Computed values

r2SCAN run on Co21PdAl17Te2 (R3m) finished: volume per atom = 12.2 Å³/atom
r2SCAN run on In2O2(CO3) (Pbam) finished: volume per atom = 12.5 Å³/atom
HSE06 run on Cs3(SH)2(SeH) (P-1) finished: volume per atom = 33.0 Å³/atom
r2SCAN+rVV10 run on Ba3ScRuAsO4 (P4/nmm) finished: volume per atom = 19.6 Å³/atom
r2SCAN+rVV10 run on Cu2CdSiTe2Se2 (Fmm2) finished: volume per atom = 24.8 Å³/atom
r2SCAN+rVV10 run on Ba4Sr12LaAsS16 (P-1) finished: volume per atom = 28.7 Å³/atom
r2SCAN run on SrNiCu4 (Cmmm) finished: volume per atom = 15.2 Å³/atom
PBEsol run on ScZr2C3 (C2/m) finished: volume per atom = 12.6 Å³/atom
HSE06+D3 run on LuAl3S6 (R3m) finished: volume per atom = 20.1 Å³/atom
r2SCAN run on Y2GaGe (Cmcm) finished: volume per atom = 25.2 Å³/atom
HSE06 run on Ba3Tm4O9 (R32) finished: volume per atom = 16.3 Å³/atom; vs experimental value: Ba3Tm4O9 (R3): volume 16.51 Å³/atom (diffraction)
r2SCAN run on WReAl2B2 (Amm2) finished: volume per atom = 11.3 Å³/atom
PBEsol run on Ta7Rh21Pt12 (P-6m2) finished: volume per atom = 14.5 Å³/atom
HSEsol run on PbCu16Be7Ge7SiTe32 (P1) finished: volume per atom = 25.4 Å³/atom
r2SCAN run on Na2W6N9 (P-62m) finished: volume per atom = 11.2 Å³/atom
r2SCAN+U run on Sc2V3O8 (P-1) finished: volume per atom = 10.9 Å³/atom
r2SCAN+rVV10 run on ordered Mg0.5Hg0.5In2Se4 (R3m) finished: volume per atom = 26.0 Å³/atom
r2SCAN run on Zr15V2W31O128 (R3) finished: volume per atom = 17.6 Å³/atom
r2SCAN run on AlZrTe (P4/nmm) finished: volume per atom = 22.5 Å³/atom
r2SCAN run on Sc3Zr3Ni2 (Pmc2_1) finished: volume per atom = 20.4 Å³/atom
r2SCAN+rVV10 run on Cs5Ca2As2 (I4/mmm) finished: volume per atom = 55.8 Å³/atom
r2SCAN run on Ba2CaO2F2 (I4/mmm) finished: volume per atom = 19.0 Å³/atom
r2SCAN run on ScBO3 (scandium borate) (C2/c) finished: volume per atom = 10.4 Å³/atom; vs experimental value: ScBO3 (R-3c): volume 9.93 Å³/atom (diffraction)
PBEsol run on Zr5CTe3 (Pnma) finished: volume per atom = 26.1 Å³/atom